DFT results

compound, space group, system, observed, functional, remark, result
PdIBr, I-4, -, -, r2SCAN, -, bulk modulus 17 GPa
ZrTi4C5, I4/m, spin-orbit: if heavy, -, r2SCAN, -, "phonon-limited resistivity at 300 K along the best direction in r2SCAN, with any correction for spin-orbit coupling 16.17 μΩ cm; ratio of the highest to the lowest resistivity by direction in r2SCAN, with any correction for spin-orbit coupling 1.05; phonon-limited resistivity at 77 K by Ziman's formula in r2SCAN, with any correction for spin-orbit coupling 0.66 μΩ cm; rise of the phonon-limited resistivity with temperature at 300 K 0.521 % per K; Drude lifetime of the electrons at 300 K in r2SCAN, with any correction for spin-orbit coupling 23.4 fs; plasma energy in r2SCAN, with any correction for spin-orbit coupling 3.56 eV"
BiAsSe₂, "R3̄m, rhombohedral", (112̄6) face, -, PBEsol, perhaps lowered by a distortion, surface energy 0.15 J/m2
Ba3Pb3Ti5GeO18, Cm, -, -, r2SCAN, -, bulk modulus 80 GPa
HoPdGa, "Pnma, orthorhombic", -, -, r2SCAN, -, bulk modulus 107 GPa
Ti₂MoC₂N, "P3̄m1, trigonal", -, -, r2SCAN, -, volume 10.0 Å³/atom
Mg₂Si, "R3̄, rhombohedral", -, Mg2Si (Fm-3m): volume 21.22 Å³/atom (diffraction), r2SCAN, -, volume 24.2 Å³/atom
LuHfPt₂Sn₂, "I4̄2d, tetragonal", -, -, r2SCAN, -, shear modulus 51 GPa; Young's modulus 135 GPa
Au2InGaTe4, Pccm, (120) surface, -, r2SCAN, -, surface energy 0.26 J/m2
PaH, "Fm3̄m, cubic", -, -, PBEsol, -, magnetic moment 0.00 μB/atom
orthorhombic BiTaO₄, -, -, "BiTaO4 (phase not stated): static permittivity 43.5 (ceramic, microwave frequency)", HSE06, -, static dielectric constant 48.8
MgMnS₂, "Pmn2₁, orthorhombic", -, -, r2SCAN+rVV10, -, magnetic moment 0.00 μB/atom